Q: What does DFT-HSE06 give for AlIn5N6 (P31m, #157)?
A: The theoretical electronic band gap is 1.33 eV.

Task: estimate the PBEsol+SOC result for CsNaSe (P4/nmm).
Answer: theoretical electronic band gap 1.87 eV

Q: What does HISS give for GaB4P5 (R3m) (remark: doubtful)?
A: The theoretical electronic band gap is 0.47 eV.

Q: What does DFT-HSE06 give for CoCu4Ni (P2/m, #10)?
A: The theoretical electronic band gap is 0.00 eV.

Q: What does LDA (VWN) give for Al2Li (Fm-3m, #225)?
A: The theoretical electronic band gap is 0.00 eV.

Task: estimate the RS-DDH result for RbOsF6 (R-3m).
Answer: theoretical electronic band gap 6.42 eV

Task: estimate the rVV10 result for Mo3SSe5 (P3m1, #156).
Answer: theoretical electronic band gap 0.00 eV

Q: What does vdW-DF3-opt1 give for B2CoNi (Pmn2_1, #31)?
A: The theoretical electronic band gap is 0.00 eV.

Q: What does DFT-HSE06 give for Li2O (Fm-3m)?
A: The theoretical electronic band gap is 6.60 eV.
As measured, it has a band gap of 8.0 eV.

Task: estimate the DFT-HSE06 result for As2Na2Th (P-3m1, #164).
Answer: theoretical electronic band gap 1.79 eV

Task: estimate the optB86b-vdW result for HgMg3S6Zn2 (P3m1, #156).
Answer: theoretical electronic band gap 1.20 eV

Task: estimate the DFT-r2SCAN result for B3P2Sb (P-4m2, #115).
Answer: theoretical electronic band gap 0.31 eV